Computed values

WN2 in Fd-3m | r2SCAN | ΔEf: -0.30 eV atom⁻¹
CdSnF6 in R-3, rhombohedral | r2SCAN | ΔEf: -2.65 eV atom⁻¹
Cu8Ga2Al in C2/m, monoclinic | r2SCAN | ΔEf: -0.12 eV atom⁻¹
gadolinium tritelluride in Cmcm, orthorhombic | r2SCAN+rVV10 | ΔEf: -1.09 eV atom⁻¹; vs experiment: formation enthalpy = -385.9 kJ/mol (298 K, EMF of concentration cells against a GdTe electrode)
LuGaO3 in P6_3cm, hexagonal | r2SCAN | ΔEf: -2.99 eV atom⁻¹
Lu3Y13O24 in C2, monoclinic | r2SCAN | ΔEf: -3.87 eV atom⁻¹
ZnCrVO4 in Imma, orthorhombic | r2SCAN+U | ΔEf: -2.29 eV atom⁻¹
Sr3W2N6 in I4/mmm, tetragonal | r2SCAN | ΔEf: -1.06 eV atom⁻¹
BaMg2Al2N4 in Cm, monoclinic | r2SCAN | ΔEf: -1.20 eV atom⁻¹
Ag2Cu2TiS4 in I-42m, tetragonal | r2SCAN | ΔEf: -0.68 eV atom⁻¹
La2GeMoO8 in I-4, tetragonal | r2SCAN | ΔEf: -2.87 eV atom⁻¹
RbSmMgS3 in P2_1/m, monoclinic | r2SCAN+rVV10 | ΔEf: -1.92 eV atom⁻¹
Cu2HgO4 in I4_1/a, tetragonal | r2SCAN | ΔEf: -0.56 eV atom⁻¹
W2MoSe2S4 in P-6m2, hexagonal | r2SCAN+rVV10 | ΔEf: -0.84 eV atom⁻¹
K2IrH7 in C2/c, monoclinic | r2SCAN | ΔEf: -0.37 eV atom⁻¹
magnesium aluminum oxide in Cmcm, orthorhombic | r2SCAN | ΔEf: -3.16 eV atom⁻¹; vs experiment: MgAl2O4 (spinel, Fd-3m): formation enthalpy = -2303.6 kJ/mol (298 K)
gallium niobate in Pnc2, orthorhombic | r2SCAN | ΔEf: -2.54 eV atom⁻¹
SnGe3Te4 in Pmn2_1, orthorhombic | r2SCAN+rVV10 | ΔEf: -0.08 eV atom⁻¹
Sr2MnMoO6 in I4/m, tetragonal | r2SCAN+U | ΔEf: -2.63 eV atom⁻¹
salesite basic copper iodate | r2SCAN+rVV10 | ΔEf: -0.65 eV atom⁻¹
GdMoO4Cl in C2/m, monoclinic | r2SCAN | ΔEf: -2.71 eV atom⁻¹
orthorhombic barium fluoride in Pnma, orthorhombic | r2SCAN | ΔEf: -4.16 eV atom⁻¹; vs experiment: BaF2 (Fm-3m): formation enthalpy = -1200 kJ/mol, or -4.146 eV/atom (298 K)
Sr2MnWO6 in P2_1/c, monoclinic | r2SCAN+U | ΔEf: -2.79 eV atom⁻¹
GdBi2O4Cl in P4/mmm, tetragonal | r2SCAN | ΔEf: -2.19 eV atom⁻¹
GdMoO4 in I4_1/amd, tetragonal | r2SCAN+U | ΔEf: -2.74 eV atom⁻¹
chalcopyrite GaAlAs2 | r2SCAN | ΔEf: -0.54 eV atom⁻¹
Zn4In2O7 in P6_3/mmc, hexagonal | r2SCAN | ΔEf: -1.64 eV atom⁻¹
CoCl2·2H2O in C2/m, monoclinic | r2SCAN+U+rVV10 | ΔEf: -1.09 eV atom⁻¹; vs experiment: formation enthalpy = -220.6 kcal/mol for CoCl2(H2O)2, or -1.063 eV/atom (298.15 K)
CrO(SeO4) in P-1 | r2SCAN | ΔEf: -1.21 eV atom⁻¹
Sr3Mo2N6 in Imm2, orthorhombic | r2SCAN | ΔEf: -0.97 eV atom⁻¹
LaBiO4 in P2_1/c, monoclinic | r2SCAN | ΔEf: -2.17 eV atom⁻¹
MoSe2 in P-6m2 | r2SCAN+rVV10 | ΔEf: -0.75 eV atom⁻¹; vs experiment: MoSe2 (P63/mmc): formation enthalpy = -234.2 kJ/mol (powder, 298.15 K, fluorine-combustion calorimetry)